DFT results

When HfTaTi₄ (#12) is calculated with HSE12s, the N(E) within ~0.4 eV of EF is 0.825 states/eV per atom. When Fe₂HgMgN₂Ni₄ (#139) is calculated with PBEsol, the N(E) within ~0.4 eV of EF is 0.885 states/eV per atom, the spin polarization near the Fermi level is -21.75 %, the Voigt–Reuss–Hill shear modulus is 81.46 GPa, the VRH Young's modulus is 214.0 GPa, the highest zone-center phonon frequency of the computed cell is 694.0 cm^-1 and the maximum site-projected spin moment is 1.848 μB. We ran HSE06 on Nb₂Ti₆VZn₃ (#65) and found that its N(E) within ~0.4 eV of EF is 0.948 states/eV per atom. When WRe3S6Te2 (P3m1) is calculated with HSE06, the N(E) within ~0.4 eV of EF is 0.340 states/eV per atom. When strontium monogermanide (SrGe) (#11) is calculated with SOGGA, the N(E) within ~0.4 eV of EF is 0.432 states/eV per atom. We ran LDA+SOC on Zr3Mo (Imma) and found that its N(E) within ~0.4 eV of EF is 1.291 states/eV per atom. When AgCu₃Pt (#8) is calculated with PBEsol, the N(E) within ~0.4 eV of EF is 0.345 states/eV per atom. We ran optB88-vdW on Ge₄HfSc (#6) and found that its N(E) within ~0.4 eV of EF is 0.326 states/eV per atom. When RhSnSr (#129) is calculated with AM05, the N(E) within ~0.4 eV of EF is 0.765 states/eV per atom. We ran PBEsol on In₂Mn₃Ti₆Tl (#65) (remark: doubtful: it relaxed to a cell whose proportions differ from the given one's by over 8%) and found that its N(E) within ~0.4 eV of EF is 0.630 states/eV per atom, its Voigt–Reuss–Hill shear modulus is 53.66 GPa, its VRH Young's modulus is 141.7 GPa, its highest zone-center phonon frequency of the computed cell is 303.8 cm^-1, its mixing energy relative to Ti₂MnIn and Ti₂MnTl in the P4/mmm structure is -0.070 meV per atom and its ν_VRH is 0.320. We ran AM05 on pyrochlore Lu₂O₇V₂ (#227) and found that its N(E) within ~0.4 eV of EF is 0.484 states/eV per atom, its spin polarization near the Fermi level is 97.86 % and its maximum site-projected spin moment is 0.974 μB. As measured, Lu2O7V2 (Fd-3m) has an ordered moment of 0.95 μB (powder, for V, 5 K, SQUID saturation moment per V). When Si₄Ta₃Te₄Zr (#107) (+2.4% biaxial strain in the (001) plane, other dimensions held) is calculated with r2SCAN+D3(BJ)-ATM+SOC, the N(E) within ~0.4 eV of EF is 0.353 states/eV per atom, the elastic strain energy is 17.27 meV per atom and the mean in-plane stress (negative in compression) is 5.013 GPa. We ran vdW-DF2 on rock salt indium(III) nitride (#225) and found that its N(E) within ~0.4 eV of EF is 0.316 states/eV per atom. We ran WC on PdCd2Au (Fmmm) and found that its N(E) within ~0.4 eV of EF is 0.350 states/eV per atom. When Cd₅Ni₄Pd₂Zn (#139) (at 3 GPa) is calculated with LDA (VWN), the N(E) within ~0.4 eV of EF is 0.417 states/eV per atom. When ordered Zr₀.₅Ti₂.₅O (#44) is calculated with PBEsol (remark: doubtful: the cells may differ in a second way, such as a distortion that only some of them made, so their differences needn't come from the stated change), the N(E) within ~0.4 eV of EF is 0.603 states/eV per atom, the Voigt–Reuss–Hill shear modulus is 88.45 GPa, the VRH Young's modulus is 223.8 GPa and the highest zone-center phonon frequency of the computed cell is 617.4 cm^-1. We ran SCAN on Al₈PdTi₂ (#123) and found that its N(E) within ~0.4 eV of EF is 0.459 states/eV per atom. When AsGa₆N₂P₃ (#156) (+2% biaxial strain in the (0001) plane) is calculated with LDA, the N(E) within ~0.4 eV of EF is 0.062 states/eV per atom, the elastic strain energy is 8.696 meV per atom and the mean in-plane stress (negative in compression) is 3.953 GPa. When BaGeNi (#62) is calculated with r2SCAN, the N(E) within ~0.4 eV of EF is 0.531 states/eV per atom. When VPd2Zn (Cmmm) is calculated with r2SCAN+SOC, the N(E) within ~0.4 eV of EF is 0.647 states/eV per atom. We ran PBEsol on ordered Zr₀.₂₅Ti₀.₇₅ (#221) and found that its N(E) within ~0.4 eV of EF is 1.582 states/eV per atom, its highest zone-center phonon frequency of the computed cell is 230.4 cm^-1 and its enthalpy of mixing ΔH_mix with respect to pure Fm3̄m zirconium and Fm3̄m titanium is 28.28 meV per atom. When indium(III) antimonide (InSb) (#63) (+2.4% biaxial strain in the (010) plane) is calculated with r2SCAN, the N(E) within ~0.4 eV of EF is 0.399 states/eV per atom, the elastic strain energy is 7.210 meV per atom and the mean in-plane stress (negative in compression) is 1.486 GPa. When Au₃F₇Si (#8) (on the lattice of Ag3SiF7) is calculated with MS0, the N(E) within ~0.4 eV of EF is 0.221 states/eV per atom. When ordered GeAs₀.₅P₀.₅ (#109) is calculated with PBEsol, the N(E) within ~0.4 eV of EF is 0.252 states/eV per atom, the highest zone-center phonon frequency of the computed cell is 312.0 cm^-1 and the mixing energy relative to GeP and GeAs in the I4mm structure is 14.27 meV per atom.